Compound  Symmetry  System  Method  Atomic volume [Å³/atom]  experiment
anti-CdCl2-type cesium oxide  -  at a pressure of 1.5 GPa  DFT (LDA)  27.6  Cs2O (R-3m) at ambient pressure: volume = 33.10 Å³/atom (diffraction)
tetragonal Al1 Pt2 Ti1  P4mm  -  DFT (LDA)  15.1  -
zinc blende aluminum phosphide  F-43m  -  DFT-PBE  20.9  -
trigonal Ag1 Sc1 Se2  P-3m1  under biaxial strain of +0.75% in the (0001) plane  rev-vdW-DF2  22.0  -
tetragonal C2 Si1 Ti1  P-4m2  under biaxial strain of -0.8% in the (110) plane  DFT-PBEsol  11.6  -
rock salt titanium carbide  Fm-3m  at a pressure of 3 GPa  MS2  10.0  TiC (Fm-3m) at ambient pressure: volume = 10.13 Å³/atom (diffraction)
cubic Hf1 Mo2  Fd-3m  -  DFT-PBE  18.1  volume = 17.97 Å³/atom (diffraction)
hexagonal sodium  P6<sub>3</sub>/mmc  -  PET-OMAD-S (machine-learned potential)  36.4  volume = 37.81 Å³/atom (5 K, diffraction)
cubic Al1 Cu1 Ir1 Ti1  F-43m  -  PET-OMAD-S (machine-learned potential)  13.7  -
rock-salt BaTe  Fm-3m  -  PBE+D3(BJ)  42.5  volume = 42.62 Å³/atom (diffraction)
gamma-titanium aluminide  -  at a pressure of 6 GPa  EAM (force field)  16.1  -
3R-calcium disilicide  R-3m  -  DFT-PBE  22.6  CaSi2 (P-3m1): volume = 22.25 Å³/atom (diffraction)
tetragonal calcium carbide  I4/mmm  under biaxial strain of +1.6% in the (100) plane  optB88-vdW  16.1  unstrained CaC2 (P-1): volume = 16.32 Å³/atom (diffraction)
Al  Fm-3m  at 6 GPa  rSCAN  15.1  Al (Fm-3m) at ambient pressure: volume = 16.41 Å³/atom (diffraction)
β-tin  -  under biaxial strain of +1.6% in the (001) plane  GFN1-xTB (tight binding)  22.9  unstrained Sn (I41/amd): volume = 27.05 Å³/atom (diffraction)
tetragonal Ca1 Ga1 O1  P4/nmm  -  DFT-PBEsol  16.1  -